Computed values

We ran SG4 on ZnBeSe₂ (R3̄m, rhombohedral) and found that its cell volume per atom is 16.2 Å³/atom. When NiCuP (F4̄3m, cubic) is calculated with r2SCAN, the cell volume per atom is 12.5 Å³/atom. We ran evGW@r2SCAN on H2HgNCl (Pmma) (+0.5% uniaxial strain along [010]) and found that its calculated band gap Eg is 5.46 eV. We ran r2SCAN on TaBiV2O10 (Amm2) (on the lattice of TaNbV2O10) and found that its calculated Eg (direct) is 1.719 eV. When B1 lead selenide ([001], [110] shear strain component = +1.8%) is calculated with PBEsol, the energy relative to the unstrained structure is 0.501 meV/atom and the shear stress τ is 0.316 GPa. We ran HSE06 on ZnIr₃ (Pmmm, orthorhombic) and found that its bulk modulus is 298 GPa. We ran r2SCAN on Nb₂O₅ (niobium pentoxide) (Pmmn, orthorhombic) and found that its density is 4.495 g/cm³, its length of lattice vector a is 3.823 Å, its cell length b is 12.92 Å, its unit-cell parameter c is 3.977 Å and its mean bond length between the Nb site and its 6 nearest neighbours is 2.011 Å. Measurements on Nb2O5 (phase not stated) find a density of 4.47 g/cm³ (theoretical (fully dense)). When SiC (P42/mnm) (+0.8% biaxial strain in the (001) plane) is calculated with PBEsol, the energy relative to the unstrained structure is 1.839 meV/atom and the ⟨σ∥⟩ (tension positive) is 3.631 GPa. We ran PBEsol on ScLaN₂ (R3m, rhombohedral) and found that its ΔHf is -1.54 eV atom⁻¹. We ran PBEsol+D3(BJ) on Rb₂ZnCl₄ (rubidium tetrachlorozincate) (I4/mmm, tetragonal) (remark: without LO-TO splitting) and found that its highest Γ-point phonon frequency is 249 cm⁻¹. When Zn₄Mg₃S₅Se₂ (R3m, rhombohedral) is calculated with HSE06, the cell volume per atom is 22.0 Å³/atom. When TaAlPb₂O₆ (Fm3̄m, cubic) (biaxial ε∥ = -1%, (001) plane) is calculated with OFR2, the cell volume per atom is 11.9 Å³/atom. When KInO2 (P63/mmc) (-1% biaxial strain in the (11-20) plane) is calculated with PBEsol, the energy relative to the unstrained structure is 1.664 meV/atom and the ⟨σ∥⟩ (tension positive) is -1.876 GPa. When TiSrSb (I4/mmm, tetragonal) is calculated with OFR2, the density of states within about 0.2 eV of the Fermi energy is 1.019 states/eV per atom. We ran PBEsol on AlTi₂C (R3̄m, rhombohedral) and found that its density of states within about 0.2 eV of the Fermi energy is 0.362 states/eV per atom, its average band velocity magnitude at EF is 3.833 10⁵ m/s, its unscreened plasma energy averaged over polarisation directions is 3.565 eV, its ħω_p,ab is 4.122 eV, its c-axis Drude plasma frequency is 2.038 eV and its direction-averaged ρλ is 17.49 10⁻¹⁶ Ω m². When Fe2CoGe (P4/mmm) (+0.5% biaxial strain in the (100) plane) is calculated with BEEF-vdW, the cell volume per atom is 12.0 Å³/atom. We ran DD-r2SCANH on V₄IBr₇ (P3m1, trigonal) (remark: not the ground state) and found that its calculated band gap Eg is 4.45 eV. We ran rigid-ion Morse (force field) on Sr3Ti2ZrO9 (P-3m1) and found that its bulk modulus is 170 GPa. When ZnAuRuV (F4̄3m, cubic) is calculated with r2SCAN, the ΔHf is -0.06 eV atom⁻¹. When CaOF (C2/m, monoclinic) is calculated with optB88-vdW, the electron effective mass is 1.58 m₀. When Al₂InN₃ (Imm2, orthorhombic) (biaxial ε∥ = +1.2%, (001) plane) is calculated with PBEsol, the lowest optical-branch frequency at the BZ center (negative for an imaginary mode) is 167.3 cm⁻¹, the average κL at 300 K is 74.98 W/(m·K) and the lattice thermal conductivity (κxx + κyy + κzz)/3 at 300 K with one isotope per element is 75.31 W/(m·K). We ran r2SCAN on Cu₅Ta (Cmmm, orthorhombic) and found that its cell volume per atom is 12.7 Å³/atom. We ran HSE06+D3 on Ar (argon) (Pm3̄n, cubic) (pressurized to 3 GPa) and found that its cell volume per atom is 29.5 Å³/atom. We ran SCAN+rVV10 on Ga₂Pt₂SrBa (P3̄m1, trigonal) and found that its calculated band gap Eg is 0.00 eV. When VCu₂TeS₃ (Cm, monoclinic) ((001) in-plane biaxial strain of +1.5%, no out-of-plane cell relaxation) is calculated with mBEEF, the density of states within about 0.2 eV of the Fermi energy is 0.556 states/eV per atom. When NbSc₂LiO₆ (R3, rhombohedral) ((0001) in-plane biaxial strain of +4.5%, no out-of-plane cell relaxation) is calculated with r2SCAN, the energy relative to the unstrained structure is 47.13 meV/atom and the ⟨σ∥⟩ (tension positive) is 13.32 GPa. We ran r2SCAN+D3(BJ)-ATM on VCdO₃ (Cmcm, orthorhombic) and found that its ΔHf is -2.09 eV atom⁻¹. When Be₂CaBa₃N₄ (Amm2, orthorhombic) is calculated with HSE06, the density is 4.592 g/cm³, the average nearest-neighbor distance is 1.966 Å, the length of lattice vector a is 5.608 Å, the cell length b is 5.679 Å, the unit-cell parameter c is 11.95 Å and the average distance between Ba and its 5 nearest neighbours is 2.810 Å. We ran AFQMC on rock-salt lead sulfide and found that its cell volume per atom is 25.9 Å³/atom. When it is measured, the volume is 25.86 Å³/atom (120 K, diffraction). We ran PBEsol on AlIn₂As₂N (Imm2, orthorhombic) and found that its speed of sound (shear waves, polycrystal) is 2.328 km/s and its Debye temperature from elastic constants is 281.7 K. We ran optB88-vdW on TaYN₂ (R3̄m, rhombohedral) and found that its density of states within about 0.2 eV of the Fermi energy is 0.349 states/eV per atom and its average band velocity magnitude at EF is 6.170 10⁵ m/s. We ran r2SCAN on Ag2Sc2SeSTe2 (P1) (on the lattice of Ag2In2SeSTe2) and found that its lowest optical-branch frequency at the BZ center (negative for an imaginary mode) is 27.86 cm⁻¹.